DFT (LDA) run on GeSiN2O (space group Cc) finished: unit-cell edge length a = 9.096 Å, cell length b = 5.611 Å, lattice parameter c = 4.963 Å, D_calc = 3.795 g/cc, average nearest-neighbor distance = 1.690 Å, conventional unit cell angle β = 90.72 deg
DFT-PBEsol run on BaAlGeH (space group P3m1), -2.25% uniaxial strain parallel to [0001] finished: unit-cell edge length a = 4.345 Å, lattice parameter c = 4.975 Å, D_calc = 4.858 g/cc, average nearest-neighbor distance = 2.148 Å, shortest Al–X distance (X in the first shell) = 1.740 Å, distance from aluminum to the furthest atom in its first coordination sphere = 1.740 Å; vs expt.: unstrained BaAlGeH (P3m1): a = 4.345 Å (powder diffraction)
DFT-PBEsol run on ordered Hf0.4Zr0.6O2 (space group I4/mmm) finished: unit-cell edge length a = 3.569 Å, lattice parameter c = 25.24 Å, D_calc = 8.164 g/cc, average nearest-neighbor distance = 2.182 Å, shortest Hf–X distance (X in the first shell) = 2.179 Å, distance from hafnium to the furthest atom in its first coordination sphere = 2.179 Å
DFT-PBEsol run on Ge2Sb2Te5 (space group Cm), +1.2% uniaxial strain along [010] finished: unit-cell edge length a = 13.34 Å, cell length b = 6.079 Å, lattice parameter c = 9.426 Å, D_calc = 6.277 g/cc, average nearest-neighbor distance = 2.844 Å, shortest Ge–X distance (X in the first shell) = 2.738 Å; vs expt.: unstrained Ge2Sb2Te5 (phase not stated): density 6.15 g/cm³ (approximate)
PBE+D3(BJ) run on Sb2Te3 (space group R-3m), under 3 GPa pressure finished: unit-cell edge length a = 4.186 Å, lattice parameter c = 29.10 Å, D_calc = 7.066 g/cc, average nearest-neighbor distance = 2.993 Å, shortest Te–X distance (X in the first shell) = 2.967 Å, distance from tellurium to the furthest atom in its first coordination sphere = 3.095 Å; vs expt.: Sb2Te3 (R-3m) at ambient pressure: density 6.5 g/cm³ (300 K); Sb2Te3 (tetradymite, R-3m) at ambient pressure: a = 4.25, c = 30.3 Å (298 K)
DFT-PBEsol run on ZnHgSSe (space group R3m), +1% biaxial strain in the (0001) plane finished: unit-cell edge length a = 4.110 Å, lattice parameter c = 19.80 Å, D_calc = 6.483 g/cc, average nearest-neighbor distance = 2.411 Å, shortest Hg–X distance (X in the first shell) = 2.544 Å, distance from mercury to the furthest atom in its first coordination sphere = 2.639 Å
DFT-r2SCAN run on Ag2V3S6Te (space group P-62m), +1.2% uniaxial strain parallel to [1-100] finished: unit-cell edge length a = 5.578 Å, lattice parameter c = 8.021 Å, D_calc = 5.330 g/cc, average nearest-neighbor distance = 2.396 Å, shortest Te–X distance (X in the first shell) = 2.632 Å, distance from tellurium to the furthest atom in its first coordination sphere = 2.632 Å; vs expt.: unstrained Ag2V3S6Te (P-62m): a = 5.535, c = 8.025 Å (293 K, X-ray diffraction)
DFT-PBEsol run on Sr2FeVO6 (space group P4/mmm) finished: unit-cell edge length a = 3.822 Å, lattice parameter c = 7.613 Å, D_calc = 5.645 g/cc, average nearest-neighbor distance = 2.042 Å